DFT results

tetragonal MnGa2O4 (I-4) by DFT-r2SCAN => maximum atom-resolved spin moment 4.244 Bohr magnetons; vs measured: MnGa2O4 (spinel, Fd-3m): ordered moment = 3.6 μB (for Mn, Mn2+ on tetrahedral A sites, neutron diffraction)
Sc2Co3Ga (R-3m), Er substituting for Sc, 1 in 8 by TASK => maximum atom-resolved spin moment 2.666 Bohr magnetons
tetragonal Li2TaNbO6 (P4mm), Mo dopant on a Nb site, 1 out of 4 by DFT-r2SCAN (remark: doubtful) => maximum atom-resolved spin moment 0.452 Bohr magnetons
MnBi2Se4 (I41/amd) by DFT-PBEsol => maximum atom-resolved spin moment 4.052 Bohr magnetons; vs measured: MnBi2Se4 (C2/m): ordered moment = 3.45 μB (single crystal, for Mn, 4.2 K, single-crystal neutron diffraction)
orthorhombic UCoO4 (Imma) by TASK => maximum atom-resolved spin moment 2.727 Bohr magnetons
trigonal MnS2 (P-3m1), two-dimensional structure, 3-layer stack by DFT-HSE06 => maximum atom-resolved spin moment 3.440 Bohr magnetons
cubic DyPd2Sn (Fm-3m), In dopant on a Sn site, 1 out of 8 by DFT-PBEsol => maximum atom-resolved spin moment 4.747 Bohr magnetons
NiF3 (R-3), (11-20) surface, 9.6 Å film by DFT-PBEsol => maximum atom-resolved spin moment 0.798 Bohr magnetons
cubic Cs2NaUCl6 (Fm-3m) by DFT-r2SCAN => maximum atom-resolved spin moment 2.907 Bohr magnetons
Co2Ni, (001) surface slab, ~10 Å thick ({100} of the parent cubic lattice), outermost Co replaced by Rh by HSEsol => maximum atom-resolved spin moment 2.197 Bohr magnetons
cubic Tl2MnBr6 (Fm-3m) by DFT-HSE06 => maximum atom-resolved spin moment 3.442 Bohr magnetons
orthorhombic RbCuMnTe2 (F222) by DFT (LDA) => maximum atom-resolved spin moment 4.007 Bohr magnetons
tetragonal NiBiO4 (I4_1md) by DFT-HSE06 => maximum atom-resolved spin moment 1.065 Bohr magnetons
cubic Pu3Ga, (111) facet, 10.3 Å thick by DFT-PBEsol (remark: not the ground state; doubtful: differences from other cells or methods may come from unequal k-meshes, smearings or other settings) => maximum atom-resolved spin moment 5.221 Bohr magnetons
tetragonal FeIn2S4 (I-42m), (101) facet, 14.8 Å thick by DFT-HSE06 => maximum atom-resolved spin moment 3.425 Bohr magnetons
NaYSSe (R3m), P substituting for Se, 1 in 7 by DFT-r2SCAN (remark: doubtful) => maximum atom-resolved spin moment 0.470 Bohr magnetons
Y15PbN16 (Im-3m) by MS0 (remark: doubtful) => maximum atom-resolved spin moment 0.172 Bohr magnetons
La3Mn2Sb3O14 (R-3m) by BEEF-vdW => maximum atom-resolved spin moment 4.480 Bohr magnetons
cubic Ba2UNiO6 (Fm-3m) by BLYP+U => maximum atom-resolved spin moment 1.725 Bohr magnetons
monoclinic ZrVSi2O7 (C2) by DFT-r2SCAN => maximum atom-resolved spin moment 2.587 Bohr magnetons
orthorhombic KH2MnPO5 (Pmn2_1), (100) facet, 5.7 Å thick by mTASK (remark: not the ground state) => maximum atom-resolved spin moment 4.639 Bohr magnetons
trigonal SrRuIrO6 (P312) by DFT (LDA) => maximum atom-resolved spin moment 0.625 Bohr magnetons
K2NiO2, (110) surface slab, t ≈ 11 Å, outermost Ni atoms replaced with Co by DFT-r2SCAN => maximum atom-resolved spin moment 2.438 Bohr magnetons
monoclinic KNaRu2O6 (C2/c) by BEEF-vdW (remark: not the ground state) => maximum atom-resolved spin moment 0.608 Bohr magnetons